{"formula": "Al₆AsSb₅", "sg": "P3m1", "xc": "DFT-PBEsol", "V/N [A^3/atom]": 28.1}
{"formula": "W2RuNi", "sg": "Pmm2", "xc": "SevenNet-l3i5 (machine-learned potential)", "V/N [A^3/atom]": 14.4}
{"formula": "BaRuIrGe₂", "sg": "F222", "xc": "HISS", "V/N [A^3/atom]": 20.6}
{"formula": "Ba₂CaAu", "sg": "Amm2", "xc": "MACE-MPA-0 (machine-learned potential)", "remark": "doubtful: it relaxed to a cell whose proportions differ from the given one's by over 8%", "V/N [A^3/atom]": 44.0}
{"formula": "SrAl₂C₂", "sg": "P3̄m1", "case": "+0.8% biaxial strain in the (0001) plane", "xc": "DFT-PBEsol", "V/N [A^3/atom]": 14.1}
{"formula": "Ag4BC", "sg": "P4/mmm", "xc": "vdW-DF-cx", "V/N [A^3/atom]": 14.3}
{"formula": "wurtzite InSb", "case": "-0.75% uniaxial strain along [0001]", "xc": "r²SCAN+D4+SOC", "V/N [A^3/atom]": 34.7, "measured": "unstrained InSb (F-43m): volume = 34.12 Å³/atom (diffraction)"}
{"formula": "Sc2InN3", "sg": "Cmcm", "xc": "DFT-PBEsol", "V/N [A^3/atom]": 11.6}
{"formula": "MgCdSSe", "sg": "P3m1", "case": "at 2 GPa", "xc": "DFT-PBEsol", "V/N [A^3/atom]": 24.5}
{"formula": "Pb₂SnS₂Se", "sg": "I4/mmm", "xc": "DFT-PBEsol", "V/N [A^3/atom]": 25.9}
{"formula": "Cu3VS3Se", "sg": "R3m", "xc": "AM05", "V/N [A^3/atom]": 19.6}
{"formula": "V4Rh4ZnIn3", "sg": "I4mm", "xc": "optPBE-vdW", "V/N [A^3/atom]": 16.6}
{"formula": "Sn₆STe₅", "sg": "P3̄m1", "xc": "SG4", "V/N [A^3/atom]": 29.2}
{"formula": "Ag₂SiSTe₂", "sg": "Cmc2₁", "xc": "DFT (r2SCAN)", "V/N [A^3/atom]": 26.9}
{"formula": "SrMgZn4", "sg": "P6/mmm", "xc": "PET-MAD-S 1.6 (machine-learned potential)", "V/N [A^3/atom]": 20.3}
{"formula": "Zr₂O", "sg": "Pnnm", "xc": "DFT (r2SCAN)", "V/N [A^3/atom]": 15.9}
{"formula": "Ca₂AgMg", "sg": "Amm2", "xc": "hybrid DFT (HSE06)", "V/N [A^3/atom]": 30.6}
{"formula": "MoNiSi", "sg": "Imma", "xc": "PET-OMat-S (machine-learned potential)", "V/N [A^3/atom]": 12.4}
{"formula": "CdHg₃Te₄", "sg": "I4̄2m", "case": "at 3 GPa", "xc": "hybrid DFT (HSE06)", "V/N [A^3/atom]": 33.2}
{"formula": "HfNbCN", "sg": "I4₁md", "xc": "mBEEF", "V/N [A^3/atom]": 11.3}
{"formula": "ZnTl2SnP4", "sg": "I-42m", "xc": "DFT (LDA)", "V/N [A^3/atom]": 24.0}
{"formula": "MnSn₄", "sg": "Im3̄m", "xc": "hybrid DFT (HSE06)", "V/N [A^3/atom]": 26.4}
{"formula": "PtAu₅", "sg": "C2/m", "xc": "DFT-PBEsol", "V/N [A^3/atom]": 16.6}
{"formula": "In₃Ga₅P₂As₆", "sg": "R3m", "xc": "PET-OMAD-S (machine-learned potential)", "V/N [A^3/atom]": 24.1}